DFT results

compound & space group & case & theory & remark & result & lab value \\
\hline
Ti$_{2}$N$_{2}$O & C2/m, No. 12 & - & GGA-PBEsol & without LO-TO splitting & maximum zone-center phonon frequency (no LO-TO splitting) 684 cm⁻¹ & - \\
ordered Cd$_{0.5}$Hg$_{0.25}$Mg$_{0.25}$S & R3m, No. 160 & - & GGA-PBEsol & - & directional harmonic mean hole mass ⟨1/m$_{h}$*⟩⁻¹ 0.275 m₀ & - \\
CoRhAs2 & Pmn21 & - & DFT-LDA & - & enthalpy of formation -0.42 eV atom⁻¹ & - \\
InAl$_{2}$P$_{3}$ & Imm2, No. 44 & in the InAl$_{2}$As$_{3}$ lattice & GGA-PBEsol & - & average nearest-neighbor distance 2.477 angstrom; mean distance between the phosphorus site and the 4 closest atoms 2.518 angstrom & - \\
Nb$_{4}$TiCN$_{4}$ & P-6m2, No. 187 & - & GGA-PBEsol & - & average DOS within approximately ±0.2 eV of the Fermi level 0.460 states/eV per atom; G$_{VRH}$ 190.9 GPa; VRH Young's modulus 475.7 GPa; single-crystal elastic constant C11 560.3 GPa; single-crystal elastic constant C12 198.7 GPa; single-crystal elastic constant C13 124.7 GPa & Nb4TiCN4 (alloy, Fm-3m): Young's modulus 460 GPa (sound velocity) \\
Ta$_{3}$Pd$_{2}$Zn & P4mm, No. 99 & - & r²SCAN & - & average DOS within approximately ±0.2 eV of the Fermi level 0.689 states/eV per atom; isotropically averaged Drude plasma energy 4.403 eV; Drude plasma frequency for light polarized in the basal plane 5.044 eV; unscreened plasma frequency along c 2.697 eV; ρ$_{0λ}$ averaged over transport directions 11.47 10⁻¹⁶ Ω m²; in-plane ρ$_{0}$ × λ (⊥ c) 8.702 10⁻¹⁶ Ω m² & - \\
SrGaInS$_{4}$ & P4/nbm, No. 125 & - & HSE & - & calculated electronic band gap 3.38 eV & - \\
Sr$_{2}$LuWO$_{6}$ & C2/m, No. 12 & strained +6.75% in shear between [100] and [010] & GGA-PBEsol & without LO-TO splitting & maximum zone-center phonon frequency (no LO-TO splitting) 797 cm⁻¹ & - \\
YHfNb$_{2}$Ge$_{2}$ & P4mm, No. 99 & - & PET-MAD-S 1.6 (machine-learned potential) & - & single-crystal elastic constant C11 128.1 GPa; single-crystal elastic constant C12 142.8 GPa; single-crystal elastic constant C13 63.05 GPa; single-crystal elastic constant C33 195.9 GPa; single-crystal elastic constant C44 68.02 GPa & - \\
LaCoNiAs$_{2}$ & I-4m2, No. 119 & - & PBEsol+SOC & - & net magnetic moment μ 0.12 μB/atom & - \\
CaCo$_{2}$SiSb & Fmm2, No. 42 & - & DFT-LDA & - & average DOS within approximately ±0.4 eV of the Fermi level 0.679 states/eV per atom & - \\
TiAu$_{4}$ & I4/m, No. 87 & -0.75% strain applied along the [100] axis & EAM (force field) & - & total energy per atom referenced to zero strain 0.128 meV atom⁻¹; stress along the uniaxial loading direction (positive for tension) -0.328 GPa & - \\
BaMgIn$_{3}$ & I-4m2, No. 119 & (001)-plane biaxial strain: +0.5% & HSE & - & calculated electronic band gap 0.00 eV & - \\
NbIrCo & P6$_{3}$/mmc, No. 194 & - & TM & - & calculated electronic band gap 0.00 eV & - \\
NbMoS$_{3}$Se & P3m1, No. 156 & - & GFN1-xTB (tight binding) & doubtful: it relaxed to a cell whose proportions differ from the given one's by over 8% & mean atomic volume 17.3 Å3/atom & - \\
AuPd$_{2}$In & I4/mmm, No. 139 & - & HSE & - & average DOS within approximately ±0.2 eV of the Fermi level 0.216 states/eV per atom & - \\